When CoFeN2 (P-4m2) (+1.6% biaxial strain in the (001) plane) is calculated with DFT (PBEsol), the lowest optical-branch frequency at the BZ center (negative for an imaginary mode) is 128.7 cm^-1.
Experiment gives Bi2Te3 (R-3m) a volume of 33.95 Å³/atom (diffraction). We ran GFN1-xTB (tight binding) on rhombohedral Bi2Te3 (R-3m) and found that its volume per atom is 30.2 Å3/atom.
We ran DFT (PBE) on trigonal Ge11Sn (P3m1) (remark: without LO-TO splitting) and found that its top zone-centre optical mode is 272 cm^-1.
When rhombohedral C2CuInO6 (R-3) (at a pressure of 1.5 GPa) is calculated with DFT (PBEsol), the (V − V0)/V0 is -1.570 %.
We ran PET-MAD-S 1.6 (machine-learned potential) on trigonal CaCd2Sb2 (P-3m1) and found that its G_VRH is 21.27 GPa, its polycrystalline Young's modulus (Hill) is 54.62 GPa, its elastic modulus C11 is 79.31 GPa, its elastic modulus C12 is 29.56 GPa, its elastic modulus C13 is 23.39 GPa and its elastic modulus C33 is 69.35 GPa.
When trigonal MoTe4W (P-3m1) (under biaxial strain of +1.5% in the (0001) plane) is calculated with HSE06@PBE, the theoretical Eg is 1.05 eV.
We ran PBE+D3(BJ) on monoclinic AgCl4In (C2/m) and found that its lowest optical-branch frequency at the BZ center (negative for an imaginary mode) is 33.85 cm^-1, its orientationally averaged electronic relative permittivity εr,∞ is 3.605 and its n_avg (long-wavelength limit, mean over directions) is 1.899.
We ran DFT (PBEsol) on orthorhombic AsGa4NP2 (Amm2) (at a pressure of 8 GPa) and found that its length of lattice vector a is 3.608 Å, its b-axis lattice constant is 7.331 Å, its c is 10.28 Å, its crystallographic density Dx is 5.250 g/cm3, its mean NN distance is 2.126 Å and its mean first-shell distance ⟨R⟩ for the Ga site is 2.191 Å.
When a freestanding sheet of InS (uniaxial Δa/a0 = +4.5%, with a the shortest lattice vector) is calculated with DFT (PBEsol) (remark: without LO-TO splitting), the top zone-centre optical mode is 281 cm^-1.
We ran DFT (PBE) on CoCu (Cmmm) and found that its E_f is 0.19 eV atom⁻¹.
When a freestanding sheet of ReS4V (in-plane εxx = εyy = -2%) is calculated with GLLB-SC (remark: doubtful), the CBM effective mass is 0.55 m0.
We ran rVV10 on trigonal MoSTe3W (P3m1) (+2.4% [1-100] uniaxial strain) and found that its average transverse strain is -0.525 %.
Experimentally, HfO2 (phase not stated) has a Poisson's ratio of 0.25 (bulk value). We ran PET-OMat-S+D3(BJ) (machine-learned potential) on tetragonal HfO2 and found that its elastic modulus C44 is 26.61 GPa and its Poisson's ratio νH in the Hill approximation is 0.330.
When orthorhombic Cl2Li5PS4 (Amm2) (under biaxial strain of +0.5% in the (001) plane) is calculated with GLLB-SC, the orientationally averaged effective hole mass (harmonic average) is 1.702 m0.
When 3R-MoS2 (under biaxial strain of -2% in the (0001) plane) is calculated with HSE06@PBE, the theoretical Eg is 1.32 eV.
When trigonal MgO2Zn (P3m1) (-0.75% [0001] uniaxial strain) is calculated with PBE+D3, the orientationally averaged effective hole mass (harmonic average) is 1.088 m0.
We ran DFT (r2SCAN) on CuIn2GeO6 (P-6m2) (-1.2% biaxial strain in the (0001) plane) and found that its out-of-plane strain normal to (0001) is 1.458 %.
We ran PW91 on cubic C4SiSn3 (P-43m) (under biaxial strain of +1% in the (001) plane) and found that its orientationally averaged effective hole mass (harmonic average) is 0.508 m0.
In the lab, unstrained TiO2 (P42/mnm) shows a volume of 10.38 Å³/atom (diffraction). When rutile TiO2 (P42/mnm) (-0.5% biaxial strain in the (001) plane) is calculated with AM05, the volume per atom is 10.3 Å3/atom.
When tetragonal Al2NbO6Sr (I-42m) is calculated with DFT (PBEsol), the volume per atom is 10.0 Å3/atom.
When rhombohedral Al2AsP (R3m) (+1.5% biaxial (11-20) strain at constant perpendicular cell length) is calculated with DFT (PBEsol) (remark: without LO-TO splitting), the top zone-centre optical mode is 423 cm^-1.
We ran revTPSS on hexagonal Al2LaP (P6_222) and found that its theoretical Eg is 0.00 eV.
When orthorhombic BaO6SrTi2 (Amm2) (-4.5% [001] uniaxial strain) is calculated with rigid-ion Morse (force field) (remark: doubtful), the strain energy per atom is 21.67 meV per atom and the uniaxial stress (tension positive) is -12.77 GPa.
We ran vdW-DF-cx on trigonal Cl2Ni (P-3m1) and found that its magnetic moment per atom is 0.67 μB/atom.
We ran DFT (PBE) on VFeIrGe (F-43m) (remark: not the ground state) and found that its crystallographic density Dx is 11.58 g/cm3, its mean NN distance is 2.587 Å, its length of lattice vector a is 5.974 Å and its ⟨d⟩ from the Ir site to its 8 NNs is 2.587 Å.
When trigonal AlCu2InO4 (P-3m1) is calculated with GW (G0W0 from PBE), the theoretical minimum vertical band gap is 2.629 eV.
When monoclinic AlGaInN3 (Cm) is calculated with PET-OMat-S (machine-learned potential), the E_f is -0.58 eV atom⁻¹.
When monoclinic Ge2SiTe8Zr (C2/m) is calculated with SevenNet-0 (machine-learned potential) (remark: doubtful: it relaxed to a cell whose proportions differ from the given one's by over 8%), the E_f is -0.20 eV atom⁻¹.
We ran DFT (PBE) on B2 BrRb and found that its orientationally averaged effective hole mass (harmonic average) is 1.295 m0.
We ran DFT (PBEsol) on rhombohedral KS2Y (R-3m) and found that its orientationally averaged effective hole mass (harmonic average) is 0.538 m0.
We ran vdW-DF-C09 on Pd3Au5 (I4/mmm) and found that its theoretical Eg is 0.00 eV.
We ran SCAN on orthorhombic Cl3CsCu (C222_1) (under biaxial strain of +1% in the (001) plane) and found that its orientationally averaged effective hole mass (harmonic average) is 1.828 m0.